In2Al2AsSb3 [No. 6]; r2SCAN0; calculated maximum gap around the Fermi energy 1.279 eV; calculated occupied-unoccupied gap 1.279 eV
wurtzite ZnS [P63mc], Te substituting for S, 25% Te; r2SCAN+D3(BJ); calculated maximum gap around the Fermi energy 0.800 eV; calculated occupied-unoccupied gap 0.800 eV [experimental value: undoped ZnS (P63mc): band gap 3.87 eV]
Be2Zn3S3Se2 [No. 160], Vac_S^0 (next to 3 Be and 1 Zn), 40-site supercell; DD-r2SCANH; calculated maximum gap around the Fermi energy 2.610 eV; calculated occupied-unoccupied gap 2.610 eV
Hg3Zn3SeTe5 [No. 6], Li_Hg (site 2 of 3), on 1 of 6 sublattice sites; DFT (r2SCAN); calculated maximum gap around the Fermi energy 0.649 eV; calculated occupied-unoccupied gap 0.000 eV
CoN2O2I [No. 62]; HSE06+D3(BJ); calculated maximum gap around the Fermi energy 2.484 eV; calculated occupied-unoccupied gap 2.484 eV
InGa5Sb6 [R3], neutral In-on-Ga antisite (site 2 of 3), 24-atom cell; hybrid DFT (HSE06); calculated maximum gap around the Fermi energy 0.453 eV; calculated occupied-unoccupied gap 0.453 eV
ZrSn3S6Se2 [No. 156], As_S (site 4 of 6), on 1 of 18 sublattice sites; HSE06+D3(BJ); calculated maximum gap around the Fermi energy 0.667 eV; calculated occupied-unoccupied gap 0.667 eV; net spin magnetic moment per cell 1 Bohr magnetons; maximum local spin moment 0.381 Bohr magnetons
Ga4Al3Sb7 [No. 146], Vac_Ga^0 (site 1 of 2), 28-site supercell; hybrid DFT (HSE06); calculated maximum gap around the Fermi energy 0.870 eV; calculated occupied-unoccupied gap 0.000 eV
Rb4CuSi2O7 [P-1], S substituting for O (site 3 of 4), 1 in 14; hybrid DFT (HSE06); calculated maximum gap around the Fermi energy 3.615 eV; calculated occupied-unoccupied gap 3.615 eV; net spin magnetic moment per cell 2 Bohr magnetons; maximum local spin moment 0.692 Bohr magnetons
BaAgCrTe3 [No. 11], Rb_Ba, on 1 of 4 sublattice sites; hybrid DFT (HSE06) (remark: doubtful: the moment doesn't fit the electron count, so bands are partly filled on this k-mesh); calculated maximum gap around the Fermi energy 0.314 eV; calculated occupied-unoccupied gap 0.000 eV; net spin magnetic moment per cell 11.5 Bohr magnetons; maximum local spin moment 3.450 Bohr magnetons
Ga5Al2As7 [No. 44], As_Ga^0 (site 3 of 3), 28-site supercell; GW (G₀W₀@PBEsol); calculated maximum gap around the Fermi energy 0.607 eV; calculated occupied-unoccupied gap 0.607 eV
Cd4ZnSeTe4 [No. 119], Te_Cd^0 (next to 2 Se and 2 Te), 30-site supercell; r2SCANh; calculated maximum gap around the Fermi energy 0.854 eV; calculated occupied-unoccupied gap 0.854 eV; net spin magnetic moment per cell 2 Bohr magnetons; maximum local spin moment 0.690 Bohr magnetons
Be2La2O5 [C2/c], neutral O vacancy (site 3 of 4), 36-atom cell; hybrid DFT (HSE06); calculated maximum gap around the Fermi energy 2.897 eV; calculated occupied-unoccupied gap 2.647 eV
BaLa2ZnO5 [No. 140]; M06-HF; calculated maximum gap around the Fermi energy 11.54 eV; calculated occupied-unoccupied gap 11.54 eV [experimental value: optical gap 4.7 eV (roughly, from a Tauc plot for an indirect gap, at an unstated temperature, by diffuse reflectance, on a powder)]
LN-type ZnTiO3, Zr_Ti, on 1 of 8 sublattice sites; hybrid DFT (HSE06); calculated maximum gap around the Fermi energy 4.697 eV; calculated occupied-unoccupied gap 4.697 eV [experimental value: undoped ZnTiO3 (R-3): band gap 3.06 eV]
wurtzite ZnO [P63mc], Ta substituting for Zn, 1 in 18; hybrid DFT (HSE06); calculated maximum gap around the Fermi energy 1.938 eV; calculated occupied-unoccupied gap 0.000 eV [experimental value: undoped ZnO (P63mc): band gap 3.2 eV (300 K)]